When Fe5 Ni1 V6 (Immm, no. 71) is calculated with r²SCAN, the net spin moment is 0.10 Bohr magnetons per atom.

We ran r²SCAN on BaPd4Ga8 (I4/mmm) and found that its mean Bader charge on barium atoms is 1.15 e, its mean Bader charge on palladium atoms is -0.61 e and its mean Bader charge on gallium atoms is 0.16 e.

When Nb6 Ta5 W1 (Immm, no. 71) is calculated with r²SCAN, the imaginary dielectric function ε$_{2}$ (interband only) at 0.5 eV is 49, the imaginary dielectric function ε$_{2}$ (interband only) at 0.75 eV is 16, the imaginary dielectric function ε$_{2}$ (interband only) at 1 eV is 9.5, the imaginary dielectric function ε$_{2}$ (interband only) at 1.25 eV is 8.8, the imaginary dielectric function ε$_{2}$ (interband only) at 1.5 eV is 10 and the imaginary dielectric function ε$_{2}$ (interband only) at 2 eV is 13.

In experiments on C3H5N3O4S (P-1), the volume is 10.46 Å³/atom (288 K, diffraction). When C3H5N3O4S (P-1) is calculated with r2SCAN+rVV10, the cell volume per atom is 9.8 A^3/atom.